Calculated properties

- HfGa4 (P4/mmm, no. 123): PBE bulk modulus B_0 84 GPa
- PbO (R3m, no. 160): r2SCAN+rVV10 ΔE_f -1.07 eV atom⁻¹ [observed: PbO (litharge, P4/nmm): formation enthalpy = -217.3 kJ/mol (298 K)]
- CsIn5Te8 (I-4): r2SCAN V/N 47.7 Å³ per atom
- Mn4FeIr (P4/mmm, no. 123): r2SCAN V/N 13.5 Å³ per atom
- tetragonal TlInTe2 (I4/mcm, no. 140): HSEsol V/N 31.9 Å³ per atom [observed: volume = 32.38 Å³/atom (diffraction)]
- ZrV2B6 (P6/mmm, no. 191): r2SCAN ρ_calc 5.56 g/cc, formation energy ΔE_cp relative to the most competing phases 35 meV per atom, E_coh per atom 6.63 eV atom⁻¹, DOS at E_F 0.31 per eV per atom
- Sr2VO4 (P21/c, no. 14): r2SCAN+U ΔE_f -2.98 eV atom⁻¹
- SnReF8 (Cmmm): r2SCAN magnetization M 0.00 Bohr magnetons per atom
- Sr2Y2Fe4O11 (Pm): r2SCAN ΔE_f -2.56 eV atom⁻¹
- LuTaO4 (P21, no. 4): PBE ΔE_f -3.14 eV atom⁻¹
- TiMoBr2Cl4 (C2/m): r2SCAN+U+rVV10 V/N 26.1 Å³ per atom
- MoRu2Be20 (Fd-3m, no. 227): r2SCAN ΔE_f -0.06 eV atom⁻¹
- CrVWO6 (P42nm, no. 102): r2SCAN+U energy change from FM to the most stable non-FM ordering -6 meV per magnetic atom
- TiCo3Si2 (P6/mmm, no. 191): r2SCAN max. atomic moment 0.51 Bohr magnetons, magnetization 0.09 T, absolute spin polarisation at the Fermi level 26 %
- TiI2F2 (Immm): r2SCAN+D4 ΔE_f -2.26 eV atom⁻¹
- ScTiC2 (R-3m): PBE modulus of elasticity in shear 118 GPa, Young modulus 295 GPa